{"compound": "MnCu₅(001)", "space_group": "P2/m", "system": "slab thickness = 6.3 Å", "method": "PBE", "net moment [μB per atom]": 0.65}
{"compound": "Au₂CuSn₃", "space_group": "P3̄1m", "system": "substitutional Ga impurity at the Au site (Ga_Au) (site 1 of 3), dopant: Ga, 25%", "method": "LDA", "density of states within about 0.4 eV of the Fermi level [states/eV per atom]": 0.409}
{"compound": "anatase (titanium(IV) oxide)", "system": "(110) slab, slab thickness = 5.3 Å", "experimental value": "TiO2 (anatase, I41/amd): ionisation energy = 7.3 eV (valence band maximum relative to vacuum)", "method": "PBEsol", "ionization potential [eV]": 7.27}
{"compound": "Sc₅InN₆(100)", "space_group": "C2/m", "system": "slab thickness = 14.3 Å", "method": "PBEsol", "ionization potential [eV]": 3.48}
{"compound": "O3-type sodium thiochromite", "experimental value": "ordered moment = 3 μB (O3-type layered, rhombohedral, for Cr, quoted experimental value)", "method": "r²SCAN", "largest spin moment on one atom [μB]": 3.039}
{"compound": "hexagonal Gd2O3", "space_group": "P-3m1", "system": "neutral O vacancy (6-fold site), 30-atom cell, O-rich", "method": "MACE-MPA-0 (machine-learned potential)", "defect formation energy [eV]": 5.33}
{"compound": "GeSiO₄", "space_group": "C2", "method": "rSCAN", "hole mass (harmonic mean over directions) [m_e]": 2.758}
{"compound": "NiFe(010)", "space_group": "Cmmm", "system": "slab thickness = 16.1 Å", "method": "PBE", "net moment [μB per atom]": 1.67}
{"compound": "CsGeBr2Cl", "space_group": "Cm", "system": "(010) surface, 4.0 Å film", "method": "PBE", "electron affinity [eV]": 2.54}
{"compound": "Mo5Ge3", "space_group": "I4/mcm", "system": "As substituting for Ge (next to 2 Ge and 8 Mo), 8.33% As", "method": "RPBE", "density of states within about 0.4 eV of the Fermi level [states/eV per atom]": 0.704}
{"compound": "Cu₃TaSeS₃", "space_group": "R3m", "method": "r²SCAN", "remark": "doubtful: it includes the strain energy of another functional's geometry", "energy of mixing from Cu3TaS4 and Cu3TaSe4 in the P-43m structure [meV/atom]": -2.507}
{"compound": "C14 HfAl₂(101̄0)", "system": "slab thickness = 4.5 Å", "method": "r²SCAN", "calculated band gap [eV]": 0.00}